We ran DFT-LDA on In5P4Sb (space group Cm) and found that its V/N is 26.5 A^3/atom.
When Zr2TiGa (space group P4/mmm) (on the lattice of Zr2TiSn) is calculated with r²SCAN (remark: doubtful), the ⟨v<sub>F</sub>⟩ is 2.426 10⁵ m/s.
When In4N2PSb (space group P3m1) is calculated with GGA-PBEsol (remark: without LO-TO splitting), the highest phonon wavenumber at q = 0 (without LO–TO splitting) is 488 cm^-1.
When gold antimonide (AuSb) (space group Cmcm) is calculated with DFT-LDA, the lowest zone-center optical phonon frequency (negative if imaginary) is 61.58 cm^-1.
We ran HSE on rutile tin dioxide (+3.6% biaxial strain in (110), no Poisson relaxation) and found that its calculated band gap is 1.97 eV. In the lab, unstrained SnO2 (P42/mnm) shows a band gap of 3.6 eV (bulk).
When Si<sub>7</sub>C (space group Pmm2) (under uniaxial strain of -2.4% in the [100] direction, other dimensions fixed) is calculated with WC, the calculated band gap is 0.00 eV.
When RbLi2CuS2 (space group I4/mmm, No. 139) is calculated with r²SCAN, the directionally averaged hole effective mass (harmonic mean) is 1.149 m_0.
When Te<sub>4</sub>AsP<sub>3</sub>I<sub>4</sub> (space group P3m1) is calculated with SCAN+rVV10, the directionally averaged hole effective mass (harmonic mean) is 0.445 m_0 and the excess enthalpy over a mechanical mixture of P3m1 TeAsI and P3m1 TePI is -3.588 meV atom⁻¹.
When intermetallic InAl<sub>2</sub> (space group I4/mmm) is calculated with PET-OMat-S (machine-learned potential), the enthalpy of formation is 0.13 eV per atom.
We ran r²SCAN on ZrCuAl2 (space group P4/mmm) and found that its mean density of states in a window of roughly ±0.2 eV centred on E<sub>F</sub> is 0.370 states/eV per atom and its ⟨v<sub>F</sub>⟩ is 5.856 10⁵ m/s.
When mercury selenide (space group Pnma) is calculated with PET-OMAD-S+D3(BJ) (machine-learned potential) (remark: doubtful: it relaxed to a cell whose proportions differ from the given one's by over 8%; without LO-TO splitting), the highest phonon wavenumber at q = 0 (without LO–TO splitting) is 193 cm^-1. In experiments on HgSe (F-43m), the highest zone-centre phonon is 132 cm⁻¹ (far-infrared reflectivity).
We ran r²SCAN+SOC on Y3CdAl3Ge2 (space group P-62m) and found that its V/N is 20.9 A^3/atom.
We ran HISS on vanadium monosulfide (space group Pnma) (under +0.75% shear between [001] and [100]) and found that its mean density of states in a window of roughly ±0.2 eV centred on E<sub>F</sub> is 0.327 states/eV per atom, its energy difference ΔE with respect to the unstrained lattice is 0.172 meV atom⁻¹ and its τ is 0.708 GPa.
We ran GGA-PBEsol on titanium tantalum antimonide (Ti<sub>5</sub>TaSb<sub>2</sub>) (space group P-4m2) (remark: without LO-TO splitting) and found that its highest phonon wavenumber at q = 0 (without LO–TO splitting) is 294 cm^-1.
When Ba<sub>2</sub>ZnO<sub>2</sub>I<sub>2</sub> (space group C2/m) is calculated with GGA-PBEsol, the lowest zone-center optical phonon frequency (negative if imaginary) is 51.43 cm^-1, the orientationally averaged electronic relative permittivity ε<sub>r</sub>,∞ is 4.470, the κ<sub>l</sub>,avg (300 K) is 1.358 W/m-K, the lattice thermal conductivity (κ<sub>xx</sub> + κ<sub>yy</sub> + κ<sub>zz</sub>)/3 at 300 K with one isotope per element is 1.362 W/m-K and the n<sub>∞</sub> (orientational average) is 2.114.
When intermetallic Zn<sub>3</sub>IrSn<sub>8</sub> (space group Pm-3m) is calculated with MACE-MPA-0 (machine-learned potential), the enthalpy of formation is -0.02 eV per atom.
We ran GGA-PBEsol on La<sub>3</sub>PS<sub>2</sub> (space group Immm) (in the Y<sub>3</sub>PS<sub>2</sub> lattice) (remark: without LO-TO splitting) and found that its highest phonon wavenumber at q = 0 (without LO–TO splitting) is 346 cm^-1.
We ran HSE on Pt3Au2 (space group R-3m) (remark: without LO-TO splitting) and found that its highest phonon wavenumber at q = 0 (without LO–TO splitting) is 163 cm^-1.
When RbTaSCl4 (space group C2) is calculated with HSE06+D3, the V/N is 29.9 A^3/atom.
When intermetallic Ag<sub>2</sub>HfZn<sub>3</sub> (space group P4/mmm) is calculated with MS2, the calculated band gap is 0.00 eV.
We ran r²SCAN on tin germanide (Sn<sub>3</sub>Ge<sub>2</sub>) (space group Imm2) (external pressure of 1 GPa) and found that its unit-cell parameter a is 4.370 Å, its b-axis length is 4.369 Å, its c is 30.96 Å, its volumetric mass density is 5.633 g/cm3, its mean distance to the closest neighbouring atom is 2.643 Å and its shortest Sn–neighbor distance in the first coordination shell is 2.650 Å.
We ran v2-sregTM on indium sulfide (space group R-3c) (under +4.5% shear between [0001] and [1-100]) and found that its calculated band gap is 0.97 eV. Experimentally, unstrained In2S3 (β, I41/amd) has a band gap of 2.0 eV (direct).
When silver perrhenate (space group I-4) is calculated with GGA-PBEsol, the enthalpy of formation is -1.17 eV per atom. Measurements on AgReO4 (I41/a) find a formation enthalpy of -736.38 kJ/mol.
When L12 FePt<sub>3</sub> (space group Pm-3m) (+0.8% isotropic strain within the (001) plane) is calculated with r²SCAN+rVV10 (remark: not the ground state), the mean density of states in a window of roughly ±0.2 eV centred on E<sub>F</sub> is 0.749 states/eV per atom, the ⟨v<sub>F</sub>⟩ is 4.190 10⁵ m/s, the spin polarisation in the vicinity of the Fermi level is -25.93 % and the maximum atom-resolved spin moment is 3.519 Bohr magnetons. Experiment gives unstrained FePt3 (Cu3Au type, Pm-3m) an ordered moment of 3.3 μB (for Fe, 0 K, saturation moment).